Calculated properties

Formula; Symmetry; Case; Theory; Remark; Volume [Å3/atom]; lab value
2H-WSe2; P6_3/mmc; (0001)-plane biaxial strain: +2.4%; PET-OMAD-S+D3(BJ) (machine-learned potential); -; 20; unstrained WSe2 (P63/mmc): volume 20.26 Å³/atom (diffraction)
ordered Ge0.875Sn0.125; P3m1; (0001)-plane biaxial strain: -3%; SevenNet-l3i5 (machine-learned potential); -; 24; -
ordered Mg0.2Zn0.8O; R-3m; (0001)-plane biaxial strain: -1.5%; rigid-ion Morse (force field); -; 9; -
Al2Ga; P-3m1; -; PBEsol; -; 17; -
Zn2CdMgO4; P3m1; P3m1-ordered, unlike-pair fraction 40%; MACE-MPA-0 (machine-learned potential); -; 13; -
Ni8CoPt3; Pmmm; -; PBEsol; -; 12; -
AgPt; Pm; -; RPBE; -; 17; -
Zr3TiO8; I-42m; +1% biaxial strain in the (110) plane; rigid-ion Morse (force field); -; 11; -
Sn2C3Si3; P3m1; -; PBEsol; -; 17; -
monoclinic AlGaO3; -; (010)-plane biaxial strain: +3.6%; PBE; -; 11; -
CuPtGe2; Pnnm; -; PBE; -; 17; -
In2Sc5N7; I4/mmm; uniaxial [001] strain of -1.5%; PET-OMat-S (machine-learned potential); -; 12; -
CuSrSb; P6_3/mmc; uniaxial [0001] strain of -1%; revPBE; -; 27; -
ordered Ge2.5Si1.5C; R3m; -; MACE-MPA-0 (machine-learned potential); -; 18; -
Fe5Mn3; Cmm2; P = 12 GPa; PBEsol; -; 10; -
AlGa3B4N4P4; P-6m2; -; PBE+D3(BJ); -; 15; -
Zn6STe5; P-4m2; -; PBEsol; -; 26; -
SrCaH4; Pmn21; -; PBEsol; -; 13; -
AlSb; -; (001)-plane biaxial strain: +3%; PBE+D3; -; 31; unstrained AlSb (F-43m): volume 28.86 Å³/atom (diffraction)
TlBr; F-43m; -; PBEsol; -; 49; TlBr (Pm-3m): volume 31.52 Å³/atom (diffraction)
InAl3Sb4; R3m; -; LDA; -; 30; -
Ga2NP; P3m1; -; PBEsol; -; 16; -
CuK2Sb; Cmcm; (001)-plane biaxial strain: -1%; PET-OMAD-S (machine-learned potential); -; 31; -
Ga8PdNa; C2/m; -; PBEsol; doubtful; 19; -
NaAg4As2; R-3m; -; SevenNet-0 (machine-learned potential); -; 21; -
Nb2Ta2CN3; Cm; uniaxial [100] strain of +1.5%; PET-MAD-S 1.6 (machine-learned potential); -; 11; -
NiPdPtFe; Pmmm; (010)-plane biaxial strain: +1.5%; WC; -; 13; -
rock-salt ZrN; Fm-3m; -; PBE; -; 12; volume 11.99 Å³/atom (diffraction)
Ru4NbTaTi2; Pmmm; -; r2SCAN; -; 15; -
AuBa2SbS4; Pmmm; -; PET-OMAD-S (machine-learned potential); -; 28; -
Li2BiNbSe6; P4/m; -; PBEsol; -; 25; -
SnMgS2; P4mm; -; rev-vdW-DF2; doubtful; 25; -